PbVO₃Cl [Pnma], on the r2SCAN+rVV10 structure; evGW0; computed band gap: 4.07 eV [measured: band gap = 2.25 eV (powder, diffuse reflectance)]
Fe2CoNiN [P4/mmm]; r²SCAN+SOC; orbital moments (spins along a, Ni): 0.011 μB
DyCuSn [P6₃mc], V_Sn⁰ defect, Sn-rich; r2SCAN (remark: ends as Cu on Sn's site beside a vacancy of Cu); formation energy: 2.78 eV
BaAg2SnS4 [I222]; r2SCAN; rms displacement along one axis at 0 K (Ag): 0.054 Å; rms displacement along one axis at 0 K (Ba): 0.044 Å; rms displacement along one axis at 0 K (Sn): 0.040 Å; rms displacement along one axis at 0 K (S): 0.056 Å
NbAuZnGa [Pmmm]; r2SCAN; quadrupole coupling size (Au): 372 MHz; highest NQR line (Au): 187 MHz
molybdenum disilicide (001) on top of lead sulfide (100); r²SCAN+rVV10 with HSE06 band edges (remark: this method failed a lab check: a barrier's change between two metals on one substrate); electron barrier: 0.06 eV
SrAu₂Zn₂In [P-3m1]; r2SCAN; quadrupole coupling size (Au): 208 MHz; highest NQR line (Au): 104 MHz
K₂SrF₆ [P-1]; r²SCAN shifted to the HSE06 gap; Abbe number: 5.8
Ba₃Fe₂IrO₉ [P-3m1]; r²SCAN+SOC; orbital moments (spins along c, Fe): 0.020 μB; orbital moments (spins along c, Ir): -0.010 μB; orbital moments (spins along a, Fe): 0.019 μB; orbital moments (spins along a, Ir): -0.009 μB
orthorhombic Y₂TiO₅, Ti_Y defect, site 4c at 0.14 0.25 0.56, in the growth that favours it most; r²SCAN with HSE06 band edges; formation energy with Fermi level in mid gap: 0.17 eV
Au₂Zn₄Ga [C2/m]; r2SCAN; field gradient Vzz (Au): -14.2 ×10²¹ V/m²; field gradient's asymmetry (Au): 0.78; quadrupole coupling size (Au): 188 MHz; highest NQR line (Au): 103 MHz
BaLaPtTe₃ [Cmcm]; r²SCAN+rVV10; field gradient Vzz (Pt): -12.1 ×10²¹ V/m²; field gradient's asymmetry (Pt): 0.42